Simulation summary

GGA-PBEsol run on Tl2MgFCl3 (Immm) finished: orientationally averaged effective hole mass (harmonic average) = 0.593 m_0
v2-sregTM run on WCo5 (Cmmm), ε_biax = +2.4% in the (001) plane finished: magnetic moment = 0.86 μ_B/atom
r²SCAN run on TiMn5Ge2 (P-4m2), pressure: 12 GPa (remark: doubtful) finished: DOS within ~0.2 eV of E_F = 0.715 states/eV per atom, DOS spin polarization near E_F = 3.65 %, largest atomic spin magnetic moment = 1.902 Bohr magnetons
MACE-MPA-0 (machine-learned potential) run on TaNb2Si2 (P4/mbm), ε_biax = -0.8% in the (110) plane finished: total energy per atom referenced to zero strain = 2.614 meV per atom, average in-plane stress (σ_xx + σ_yy)/2 (tensile > 0) = -3.401 GPa
GGA-PBEsol run on Cs2PbTe2 (Ibam), ε_biax = +2.4% in the (001) plane finished: calculated E_gap = 1.58 eV
MS-PBEl run on NbSn2S6 (C2/m) (remark: doubtful: it includes the strain energy of another functional's geometry) finished: ΔE_f = -0.48 eV/atom
GGA-PBEsol run on CoNi3 (P-6m2) finished: average Fermi velocity = 2.450 10⁵ m/s, DOS spin polarization near E_F = -77.16 %, largest atomic spin magnetic moment = 1.669 Bohr magnetons [measured: CoNi3 (Fm-3m): ordered moment = 1.9 μB (for Co, neutron diffraction)]
SevenNet-l3i5 (machine-learned potential) run on Hf3WCo2Ge3 (Amm2) finished: wavenumber of the lowest-lying optical phonon at the Brillouin zone centre (negative if imaginary) = 67.26 cm-1
HSE run on HfVSe3Te (P3m1) finished: DOS within ~0.2 eV of E_F = 0.255 states/eV per atom, DOS spin polarization near E_F = 50.71 %, largest atomic spin magnetic moment = 1.828 Bohr magnetons
GGA-PBEsol run on Ni3Cu2Co2 (C2/m) finished: V/N = 10.6 Å^3/atom
DFT-LDA run on Sb2AsTe (R-3m) finished: V/N = 27.1 Å^3/atom
r2SCAN+D3(BJ) run on CH4N2O (P4/nmm) finished: V/N = 8.5 Å^3/atom
r²SCAN run on Cu2TeS (Cmc21) finished: DOS within ~0.2 eV of E_F = 0.207 states/eV per atom
CAM-B3LYP run on KGaGeO4 (I-4), I-4 ordering, 100% unlike pairs finished: calculated E_gap = 8.61 eV
HISS run on Ni3InSnS2 (R-3m), ε_biax = -1.5% in the (0001) plane finished: V/N = 15.5 Å^3/atom
MACE-MPA-0 (machine-learned potential) run on CeZnPO (R-3m) finished: V/N = 17.7 Å^3/atom
HSE run on MoAgCl6 (R-3), under uniaxial strain of +2% in the [1-100] direction (remark: doubtful) finished: calculated E_gap = 0.80 eV
r²SCAN run on TaWMo2C4 (P3m1), at 3 GPa finished: DOS within ~0.2 eV of E_F = 0.323 states/eV per atom
AM05 run on Fe5Pb (P4/mmm) finished: magnetic moment = 2.17 μ_B/atom
SCAN+rVV10 run on TlYbO2 (R-3m) (remark: 4f levels left out) finished: orientationally averaged effective hole mass (harmonic average) = 0.586 m_0
HSE run on B2PAs (I-42d), under uniaxial strain of -0.8% in the [001] direction finished: V/N = 12.4 Å^3/atom
HSE run on WV2CrN4 (Cmmm) finished: magnetic moment = 0.65 μ_B/atom
r²SCAN run on Ba2IrRhTa2F2 (P-4m2) finished: volumetric mass density = 7.981 g/cm^3, ⟨d_NN⟩ = 2.605 Å, a-axis lattice constant = 4.850 Å, lattice parameter c = 8.576 Å, average Ta-site bond length (4 nearest neighbors) = 2.483 Å
PET-OMAD-S (machine-learned potential) run on YAu4Cu2 (I4/mmm) finished: V/N = 17.1 Å^3/atom
r²SCAN run on Mn6Te5S (R3), under uniaxial strain of +1.6% in the [11-20] direction finished: largest atomic spin magnetic moment = 4.405 Bohr magnetons, total energy per atom referenced to zero strain = 1.248 meV per atom, applied uniaxial stress (σ > 0 for tension) = 1.075 GPa
SCAN run on Ru3CuAl4 (Cmmm) finished: calculated E_gap = 0.00 eV
GGA-PBEsol run on Ta6Mo (I4/mmm), at 6 GPa finished: DOS within ~0.2 eV of E_F = 1.123 states/eV per atom
r²SCAN run on CrAu6In (P4/mmm), NSP calculation finished: calculated E_gap = 0.00 eV
DFT-LDA run on Fe3Ni2 (P4/mmm) finished: magnetic moment = 1.70 μ_B/atom [measured: Fe0.6Ni0.4 (alloy, Fm-3m): saturation moment per atom = 1.8 μB (experimental value quoted from Swartzendruber et al.)]
GFN1-xTB (tight binding) run on 33R-SiC (R3m) finished: m_e* = 0.58 m_0 [measured: SiC (alpha, wurtzite, P63mc): electron mass = 0.6 m_e (300 K)]
HSE06+BSE run on SiO2 (Pnma) finished: index of refraction n at a wavelength of 589 nm accounting for electron-hole attraction = 1.771 [measured: SiO2 (amorphous, fused quartz): refractive index = 1.46 (visible)]
TASK run on Co6TiSi4 (P-6m2), pressure: 4 GPa finished: DOS within ~0.4 eV of E_F = 0.638 states/eV per atom